Simulation summary

Task: estimate the rev-vdW-DF2 result for WMo3Se2Te6 in Pm (-1% biaxial strain in the (001) plane).
Answer: volume per atom 23.9 Å3/atom

Q: What does PET-OMAD-S (machine-learned potential) give for monoclinic Sn$_2$InCu$_3$Ag$_2$ in Pm?
A: The volume per atom is 17.5 Å3/atom.

Q: What does PBEsol give for FeCoNi2 in R3m?
A: The volume per atom is 10.8 Å3/atom.

Q: What does PET-OMAD-S (machine-learned potential) give for monoclinic Ge$_2$STe in Cm?
A: The volume per atom is 23.1 Å3/atom.

Q: What does PET-MAD-S 1.6 (machine-learned potential) give for trigonal Cd$_2$SSe in P3m1 (uniaxial strain ε = +2% along [0001])?
A: The volume per atom is 27.2 Å3/atom.

Q: What does r2SCAN give for tetragonal ZrHfN$_2$ in P4/mmm (uniaxial strain ε = +2% along [100])?
A: The volume per atom is 11.9 Å3/atom.

Q: What does PBE give for rhombohedral AlBiScLaO$_6$ in R3?
A: The volume per atom is 13.4 Å3/atom.

Q: What does rSCAN give for Heusler Pd$_2$LiGe?
A: The volume per atom is 13.7 Å3/atom.

Task: estimate the MEAM (force field) result for FeCo3 in P4/mmm (+1% biaxial strain in the (100) plane).
Answer: volume per atom 11.4 Å3/atom

Q: What does PBE+D3 give for monoclinic Li$_2$CO$_3$ in C2/m?
A: The volume per atom is 8.9 Å3/atom.
Measurements on Li2CO3 (C2/c) find a volume of 9.74 Å³/atom (diffraction).

Q: What does r2SCAN give for orthorhombic Sn$_8$AuPd in C222 (ε$_{biax}$ = +3% in the (100) plane)?
A: The volume per atom is 25.5 Å3/atom.

Q: What does PET-OMat-S (machine-learned potential) give for ferberite (WFeO$_4$) in P2/c (uniaxial strain ε = +1% along [001])?
A: The volume per atom is 11.9 Å3/atom.
In the lab, unstrained WFeO4 (P2/c) shows a volume of 11.26 Å³/atom (diffraction).

Q: What does r2SCAN give for monoclinic Ga$_4$P$_3$Sb in Cm?
A: The volume per atom is 22.2 Å3/atom.

Task: estimate the GFN1-xTB (tight binding) result for monoclinic Al$_6$P$_5$As in Cm.
Answer: volume per atom 21.5 Å3/atom

Q: What does r2SCAN give for orthorhombic Sc$_2$YN$_3$ in Cmcm (uniaxial strain ε = -0.75% along [010])?
A: The volume per atom is 14.6 Å3/atom.

Q: What does WC give for trigonal ZnMgO$_2$ in P3m1 (ε$_{biax}$ = +3% in the (0001) plane) (remark: doubtful: it relaxed to a cell whose proportions differ from the given one's by over 8%)?
A: The volume per atom is 10.9 Å3/atom.

Q: What does PET-OMAD-S (machine-learned potential) give for monoclinic AlGaO$_3$ in Cm (ε$_{biax}$ = -4.5% in the (001) plane)?
A: The volume per atom is 9.4 Å3/atom.

Q: What does PBE+D3(BJ) give for BiSbTe3 in Cm (at 1 GPa)?
A: The volume per atom is 30.8 Å3/atom.

Q: What does LDA+U give for ZnHgTe2 in R3m (+2% biaxial strain in the (0001) plane)?
A: The volume per atom is 30.9 Å3/atom.

Task: estimate the PBEsol result for TiNbCrN3 in P3m1.
Answer: volume per atom 9.4 Å3/atom

Task: estimate the PBE result for MgCuPCl in Pmm2 (at 6 GPa).
Answer: volume per atom 19.6 Å3/atom

Task: estimate the PET-MAD-S 1.6 (machine-learned potential) result for B1 VC (pressurized to 10 GPa).
Answer: volume per atom 8.6 Å3/atom
Experimentally, VC (Fm-3m) at ambient pressure has a volume of 9.14 Å³/atom (diffraction).

Q: What does PBE give for monoclinic Al$_8$P$_3$As$_5$ in Cm (ordering with Cm symmetry, 33% of pairs unlike)?
A: The volume per atom is 22.5 Å3/atom.

Q: What does MACE-MPA-0 (machine-learned potential) give for monoclinic Pt$_3$NiSi$_4$ in Pm (ε$_{biax}$ = +2.4% in the (001) plane)?
A: The volume per atom is 14.8 Å3/atom.